{"formula": "NbRu2Al", "sg": "P4/mmm", "xc": "revPBE", "density of electronic states g(E) within roughly 0.2 eV on either side of the Fermi level [states/eV per atom]": 0.317, "Fermi-surface average of vF [10⁵ m/s]": 4.115}
{"formula": "V2NbN3", "sg": "P-6, no. 174", "case": "+1.5% biaxial strain in the (0001) plane", "xc": "LDA", "volume per atom [Å³ per atom]": 9.9}
{"formula": "2H-MoS2", "sg": "P6_3/mmc, no. 194", "case": "at 1 GPa", "xc": "LDA", "arithmetic mean of the Voigt and Reuss shear moduli [GPa]": 53.75, "aggregate Young's modulus Y (VRH) [GPa]": 131.4, "single-crystal elastic constant C11 [GPa]": 260.0, "single-crystal elastic constant C12 [GPa]": 67.17, "single-crystal elastic constant C13 [GPa]": 19.35, "experiment": "MoS2 (P63/mmc) at ambient pressure: Young's modulus = 200 GPa (bulk, approximate), C11 = 238 GPa, C13 = 23 GPa"}
{"formula": "cubic BaTiO3", "sg": "Pm-3m, no. 221", "case": "-4.5% biaxial strain in the (001) plane", "xc": "rigid-ion Morse (force field)", "lowest zone-center optical phonon frequency (negative if imaginary) [cm⁻¹]": 75.95}
{"formula": "ZrSnO4", "sg": "C2, no. 5", "xc": "LDA", "calculated Eg^dir [eV]": 2.587}
{"formula": "ZrNi3", "sg": "Pm-3m, no. 221", "xc": "AM05", "lowest zone-center optical phonon frequency (negative if imaginary) [cm⁻¹]": 160.4}
{"formula": "B11 TiCu", "case": "at 12 GPa", "xc": "PET-OMAD-S (machine-learned potential)", "volume per atom [Å³ per atom]": 12.8, "experiment": "TiCu (P4/nmm) at ambient pressure: volume = 14.22 Å³/atom (diffraction)"}
{"formula": "MnP-type NiSi", "sg": "Pnma, no. 62", "case": "-1.5% biaxial strain in the (100) plane", "xc": "PBE", "maximum first-shell bond length around nickel [angstrom]": 2.721, "εzz (z normal to the (100) plane) [%]": 1.273}
{"formula": "TaNb4C5", "sg": "R-3m, no. 166", "case": "on the lattice of TaNb4N5", "xc": "PBEsol", "density of electronic states g(E) within roughly 0.2 eV on either side of the Fermi level [states/eV per atom]": 0.368}
{"formula": "MoSSe", "sg": "P3m1, no. 156", "xc": "LDA", "calculated band gap [eV]": 0.32, "experiment": "MoSSe (P3m1): band gap = 1.96 eV (film, 1 layer, 13 K, scanning tunnelling spectroscopy)"}
{"formula": "Hf3W3Sb2", "sg": "R32, no. 155", "case": "on the lattice of Ti3W3Sb2", "xc": "LDA", "density of electronic states g(E) within roughly 0.2 eV on either side of the Fermi level [states/eV per atom]": 0.391}
{"formula": "TiVCo2Si2", "sg": "Pmc2_1, no. 26", "case": "-1.2% uniaxial strain along [001]", "xc": "PBE", "volume per atom [Å³ per atom]": 12.5}
{"formula": "CoGe", "sg": "Pm-3m, no. 221", "xc": "PBEsol", "net spin moment [Bohr magnetons per atom]": 0.38}
{"formula": "RbYOSe", "sg": "Pmm2, no. 25", "case": "on the lattice of RbLaOSe", "xc": "PBEsol", "⟨dNN⟩ [angstrom]": 2.555, "mean distance d_avg of the 2 nearest atoms from the Y site [angstrom]": 2.170}
{"formula": "Cd2STe", "sg": "Cm", "xc": "PBE", "volume per atom [Å³ per atom]": 25.9}
{"formula": "SnCdO2", "sg": "P4mm, no. 99", "xc": "PBEsol", "remark": "doubtful: it includes the strain energy of another functional's geometry", "formation energy per atom [eV per atom]": -1.04}